crystal & symmetry & system & experimental value & theory & remark & result \\
\hline
3R-NbS2 & R3m & - & density 4.4 g/cm³ (rhombohedral, 298 K), a = 3.33, c = 17.91 Å (rhombohedral) & PBE+D3(BJ) & - & theoretical density 4.700 g/cm^3; ⟨d_NN⟩ 2.464 Å; cell length a 3.300 Å; c lattice constant 17.65 Å; mean distance d_avg of the 6 nearest atoms from the Nb site 2.465 Å \\
LuNaSSe & I41md, #109 & +1.5% uniaxial deformation along [110], cell otherwise fixed & - & PBE+rVV10L & - & hole effective mass (harmonic mean over directions) 0.521 m0 \\
Dy3Ni3P4 & I-43d & - & - & PBE & - & formation enthalpy -0.97 eV/atom \\
h-BN & P63/mmc & +1.2% uniaxial strain along [1-100] & - & rev-vdW-DF2 & - & average lateral strain -0.099 % \\
TiZr2N3 & P-3m1, #164 & - & - & LDA (VWN) & - & calculated bandgap energy 0.00 eV \\
TaSi2C3 & P3m1 & +0.5% biaxial strain in the (0001) plane & - & PBEsol & - & mean density of states in a window of roughly ±0.2 eV centred on E_F 0.389 states/eV per atom; elastic strain energy 0.816 meV per atom; average in-plane normal stress (+ tensile, − compressive) 2.408 GPa \\
Si3Sb4 & P31c, #159 & - & - & PBEsol & - & lowest q = 0 optical phonon frequency ν_opt (minus sign if imaginary) 26.62 cm^-1 \\
MnFe2Ni9 & P-3m1, #164 & (0001) biaxial strain, ε = +0.75% & - & PBEsol & - & mean density of states in a window of roughly ±0.4 eV centred on E_F 0.845 states/eV per atom; spin polarization near the Fermi level -35.56 %; maximum atom-resolved spin moment 3.194 μ_B; elastic strain energy 1.730 meV per atom; average in-plane normal stress (+ tensile, − compressive) 3.317 GPa \\
Th2CoN3 & Immm, #71 & - & - & r²SCAN & - & formation enthalpy -1.44 eV/atom \\
K4HI3 & P4/mmm, #123 & same cell size and shape as K4HBr3 & - & SevenNet-0 (machine-learned potential) & - & Voigt–Reuss–Hill shear modulus 9.56 GPa; E_VRH 25.43 GPa; single-crystal elastic constant C11 40.34 GPa; single-crystal elastic constant C12 29.41 GPa; single-crystal elastic constant C13 7.97 GPa; single-crystal elastic constant C33 53.34 GPa \\
cubic perovskite BaRuO3 & - & - & BaRuO3 (R-3m): volume 13.78 Å³/atom (diffraction) & LDA & doubtful & average volume per atom 12.2 Å³ per atom \\
ZrMoC2 & R-3m, #166 & under an applied pressure of 9 GPa & - & PBE & - & cell length a 3.161 Å; c lattice constant 15.53 Å; theoretical density 7.827 g/cm^3; ⟨d_NN⟩ 2.215 Å; mean distance d_avg of the 6 nearest atoms from the Zr site 2.285 Å \\
TaIrO4 & P21/c, #14 & under an applied pressure of 15 GPa & - & r²SCAN & - & m_e* 0.84 m0 \\
Ta2W2Se5Te3 & P3m1, #156 & - & - & LDA & - & mean density of states in a window of roughly ±0.4 eV centred on E_F 0.409 states/eV per atom \\
Ge3Sb4 & P63/m & - & - & PET-MAD-S 1.6 (machine-learned potential) & - & bulk modulus K 29 GPa \\
Mg2SiSe6S & - & sheet, +0.75% biaxial strain in its plane & - & PET-OMat-S (machine-learned potential) & doubtful: the cells may differ in a second way, such as a distortion that only some of them made, so their differences needn't come from the stated change & elastic strain energy 43.51 meV per atom; mean in-plane 2D stress (positive = tensile) 2.640 N/m \\
InGaSb2 & P3m1, #156 & - & - & PBE & - & lowest q = 0 optical phonon frequency ν_opt (minus sign if imaginary) 33.45 cm^-1 \\
SnSiGeO6 & P1, #1 & - & - & LDA & - & hole effective mass (harmonic mean over directions) 3.477 m0 \\
TiSi & P63/mmc & - & TiSi (Pnma): Young's modulus 264 GPa (polycrystal, nanoindentation at 50 mN) & PBEsol & - & mean magnitude of the group velocity on the Fermi surface 3.013 10⁵ m/s; Voigt–Reuss–Hill shear modulus 37.96 GPa; E_VRH 102.6 GPa; relative energy vs. the Cmmm polymorph 208.9 meV per atom \\
CeFeCoGe2 & I-4m2 & +2% biaxial strain in the (001) plane & - & PBEsol & - & cell length a 4.078 Å; c lattice constant 9.725 Å; theoretical density 8.218 g/cm^3; ⟨d_NN⟩ 2.502 Å; min. Ce–1NN distance 3.158 Å; longest center-to-vertex distance in the Ce coordination polyhedron 3.173 Å \\
double perovskite Ba2ScTaO6 & Fm-3m, #225 & - & - & PBE & - & hole effective mass (harmonic mean over directions) 1.327 m0 \\
Cd2ZnTe3 & Imm2, #44 & - & - & LDA & - & average volume per atom 31.3 Å³ per atom \\
MgGeV2O8 & Amm2, #38 & same cell size and shape as MgSiV2O8 & - & HSE03 & - & calculated bandgap energy 1.92 eV \\
ZrSn3Se8 & P-3m1, #164 & (0001) biaxial strain, ε = -0.75% & - & rVV10 & - & elastic strain energy 1.029 meV per atom; average in-plane normal stress (+ tensile, − compressive) -0.829 GPa \\
Co & Fm-3m & - & volume 11.13 Å³/atom (291 K, diffraction) & PBE & - & average volume per atom 10.9 Å³ per atom \\
antiperovskite Ca3NSb & - & - & - & PBEsol & without LO-TO splitting & maximum zone-center phonon frequency (no LO-TO splitting) 317 cm^-1 \\
Ga5NAs4 & R3m & - & - & PET-OMat-S (machine-learned potential) & - & formation enthalpy -0.18 eV/atom \\
InTiF4 & P-43m, #215 & - & - & LAK & - & formation enthalpy -2.87 eV/atom \\
Cu2MnSnS4 & I-42m & on the lattice of Cu2MnSnSe4 & unstrained Cu2MnSnS4 (I-42m): saturation moment per atom 0.5875 μB (in a saturating field, 1.4 K, vibrating-sample magnetometry) & PBE & - & magnetization M 0.61 μ_B/atom \\
Hf2ZrSSe5 & P3m1, #156 & (0001) biaxial strain, ε = -0.8% & - & vdW-DF-C09 & - & average volume per atom 23.9 Å³ per atom \\
β-Mo2N & - & (001) biaxial strain, ε = -1.5% & - & PBEsol & - & ε_zz (z normal to the (001) plane) 1.541 % \\
TiO2 & P6222, #180 & - & TiO2 (anatase, I41/amd): band gap 3.2 eV (bulk) & MS2 & - & calculated bandgap energy 3.71 eV \\